Computed values

formula & space group & case & measured & theory & remark & result \\
\hline
C10H12N2O4 & P-1 & - & a = 4.954, b = 6.419, c = 8.418 Å (single crystal, 294 K, single-crystal X-ray diffraction, on the paper's own axes) & r²SCAN+D3(BJ) & doubtful & c lattice constant 8.026 Å \\
Li3Y3Pd2PtSi3 & Cm & Cm-ordered & - & SOGGA11 & - & ΔH_f -0.83 eV/atom \\
PdSnS (palladium tin sulfide) & Pca21 & - & - & DFT (PBEsol) & - & lowest q = 0 optical phonon frequency ν_opt (minus sign if imaginary) 82.36 1/cm \\
Eu-Ni-Ga compound EuNi2Ga & P63/mmc & - & - & HISS & without LO-TO splitting & maximum zone-center phonon frequency (no LO-TO splitting) 254 1/cm \\